* Ag2BaO3SeSi (Cmm2), (100) in-plane biaxial strain of -2%: HSE06 hybrid DFT cell volume per atom 17.9 Å³ per atom
* Cs3Rb2CuBiSb (R3m), at 6 GPa: GGA-PBEsol cell volume per atom 32.6 Å³ per atom
* enargite AsCu3S4: PET-MAD-S 1.6 (machine-learned potential) cell volume per atom 18.1 Å³ per atom [measured: volume = 18.37 Å³/atom (diffraction)]
* CdCs2F4 (I4/mmm): HSEsol cell volume per atom 20.5 Å³ per atom